At the DFT-PBEsol level, Ba₂ScO₃Cl (P4/nmm) shows a volume per atom of 18.2 Å^3/atom.
When PtAl2 (Fm-3m) is measured, the volume is 17.20 Å³/atom (diffraction). At the MEAM (force field) level, CaF2-type PtAl₂ shows a volume per atom of 17.6 Å^3/atom.
At the DFT-r2SCAN level, InPO₄ (I4₁/amd) shows a me* of 0.36 m0.
At the Stillinger-Weber (force field) level, ordered Cd₀.₅Zn₀.₅S (P3m1) (biaxial ε∥ = +2%, (0001) plane) shows a strain energy per atom of 8.412 meV/atom and a direction-averaged in-plane stress σip (positive for tension) of 2.970 GPa.
At the SCAN level, Zr4V2C3 (P31m) (on the lattice of Nb4V2C3) shows a density of electronic states g(E) within roughly 0.2 eV on either side of the Fermi level of 0.692 states/eV per atom.
At the r2SCAN+SOC level, SrPd₂In (R3̄m) shows a volume per atom of 24.0 Å^3/atom.
At the DFT-r2SCAN level, CsNaY2Se4 (P-6m2) shows a volume per atom of 29.2 Å^3/atom.
According to DD-r2SCANH, Al2SSe2 (Cc) (+1% biaxial strain in the (010) plane) has a theoretical Eg (direct) of 4.391 eV.
According to DFT-r2SCAN, SrRhP (P6̄m2) (remark: without LO-TO splitting) has a highest phonon wavenumber at q = 0 (without LO–TO splitting) of 291 1/cm.
According to DFT-PBEsol, BaZrS₃ (Cmmm) has a ΔEf of -1.86 eV atom⁻¹.
According to DFT-PBEsol, Rb₂NaAuO (P4/mmm) has an elastic stiffness coefficient c33 of 54.26 GPa, an elastic stiffness coefficient c44 of 11.26 GPa, a polycrystalline Poisson's ratio ν (Hill average) of 0.255, an aggregate compressional wave velocity VP of 2.825 km s⁻¹, a transverse wave speed cT in a polycrystalline solid of 1.620 km s⁻¹ and a ΘD (elastic) of 176.5 K.
At the vdW-DF-cx level, ZnAl (R-3m) (remark: doubtful) shows an average vF of 11.49 10⁵ m/s.